{"formula": "orthorhombic SrPbZr₂O₆", "sg": "Pmm2", "xc": "PBE", "lattice constant a [Å]": 4.147, "lattice constant b [Å]": 8.328, "lattice constant c [Å]": 4.264, "density [g/cm³]": 6.465, "mean distance to the nearest neighbour [Å]": 2.155}
{"formula": "arsenopyrite (FeAsS)", "xc": "HSE06", "calculated band gap [eV]": 1.45, "measured": "band gap 0.78 eV"}
{"formula": "B2 RuGa", "sg": "Pm-3m", "xc": "RPBE", "density of states within about 0.2 eV of the Fermi level [states/eV per atom]": 0.941, "mean Fermi velocity [10⁵ m/s]": 4.620}
{"formula": "matlockite (PbFCl)", "sg": "P4/nmm", "case": "-3% biaxial strain in the (100) plane", "xc": "r2SCAN", "static dielectric constant": 36.5}
{"formula": "InSb", "case": "-1% uniaxial strain along [110]", "xc": "WC", "volume [Å³ per atom]": 34.1, "measured": "unstrained InSb (F-43m): volume 34.12 Å³/atom (diffraction)"}
{"formula": "CdZn3S2Se2", "sg": "Cmm2", "case": "+2.4% biaxial strain in the (100) plane", "xc": "PBEsol+D3", "hole mass (harmonic mean over directions) [m_e]": 0.291, "energy relative to the unstrained cell [meV/atom]": 9.320, "mean in-plane stress, positive in tension [GPa]": 2.807}
{"formula": "orthorhombic Mo₃ReS₈", "sg": "Pmm2", "case": "-0.8% biaxial strain in the (010) plane", "xc": "rev-vdW-DF2", "density of states within about 0.4 eV of the Fermi level [states/eV per atom]": 0.246, "energy relative to the unstrained cell [meV/atom]": 1.736, "mean in-plane stress, positive in tension [GPa]": -1.851}
{"formula": "cubic Nb₃As", "sg": "Pm-3n", "case": "+2.25% shear strain between [001] and [110]", "xc": "PBEsol", "energy relative to the unstrained cell [meV/atom]": 2.361, "shear stress [GPa]": 2.015}
{"formula": "GeIn2Te4", "case": "sheet", "xc": "PET-MAD-S 1.6 (machine-learned potential)", "mean in-plane Young's modulus of the sheet [N/m]": 51.87}
{"formula": "monoclinic ordered NiGe₀.₃₇₅Si₀.₆₂₅", "sg": "Cm", "case": "-2.4% uniaxial strain along [010]", "xc": "PBEsol", "volume [Å³ per atom]": 12.3}
{"formula": "tetragonal ZnPbO₂", "sg": "P4mm", "xc": "rev-vdW-DF2", "lattice constant a [Å]": 3.988, "lattice constant c [Å]": 12.86, "density [g/cm³]": 7.416, "mean distance to the nearest neighbour [Å]": 2.153}
{"formula": "SnPt2S6", "sg": "P-31m", "case": "-2% biaxial strain in the (0001) plane", "xc": "PBE+D3(BJ)", "volume [Å³ per atom]": 19.9}
{"formula": "GaAlN2", "sg": "Pm", "xc": "r2SCAN", "volume [Å³ per atom]": 10.9}
{"formula": "In3ScO6", "sg": "R3", "case": "-2.25% biaxial strain in the (0001) plane", "xc": "PBEsol", "strain normal to the (0001) plane [%]": 2.463}
{"formula": "K2GeAs2", "sg": "Ibam", "xc": "PBEsol", "remark": "doubtful: it includes the strain energy of another functional's geometry", "formation energy [eV per atom]": -0.38}
{"formula": "orthorhombic CdSn₅O₆", "sg": "Cmm2", "xc": "HSE06", "remark": "doubtful: the step to a band edge, which was taken from another method's bands, may not hold here", "calculated smallest direct gap [eV]": 1.237}
{"formula": "FePtPd2Ni4", "sg": "Pmm2", "case": "+1% biaxial strain in the (010) plane", "xc": "PET-OMat-S (machine-learned potential)", "energy relative to the unstrained cell [meV/atom]": 1.704, "mean in-plane stress, positive in tension [GPa]": 2.068}
{"formula": "rhombohedral ordered Ta₀.₂₅Nb₀.₇₅S₂", "sg": "R3m", "xc": "PBE+D3(BJ)", "density [g/cm³]": 5.339, "mean distance to the nearest neighbour [Å]": 2.458, "lattice constant a [Å]": 6.600, "lattice constant c [Å]": 17.71, "mean distance from the Ta site to its 6 nearest neighbours [Å]": 2.463}
{"formula": "orthorhombic Ni₄B₃", "case": "-1% biaxial strain in the (001) plane", "xc": "PET-MAD-S 1.6 (machine-learned potential)", "energy relative to the unstrained cell [meV/atom]": 1.807, "mean in-plane stress, positive in tension [GPa]": -3.572}
{"formula": "Ti2CoCu", "sg": "P4/mmm", "xc": "PBEsol", "remark": "doubtful", "largest spin moment on one atom [μB]": 0.415}
{"formula": "trigonal RhCo₄Ni", "sg": "P3m1", "case": "at 2 GPa", "xc": "PBEsol", "calculated band gap [eV]": 0.00}
{"formula": "GeCN2O", "sg": "P21", "case": "+1.5% shear strain between [100] and [010]", "xc": "PBEsol", "calculated band gap [eV]": 3.72}
{"formula": "MnS", "sg": "P63/mmc", "case": "-2.4% uniaxial strain along [11-20], other dimensions held", "xc": "HSE03", "largest spin moment on one atom [μB]": 4.246, "measured": "unstrained MnS (α, Fm-3m): ordered moment 5 μB (for Mn, 4.2 K)"}
{"formula": "TiSn4S8Se2", "sg": "P3m1", "xc": "optB88-vdW", "remark": "doubtful: it includes the strain energy of another functional's geometry", "formation energy [eV per atom]": -0.59}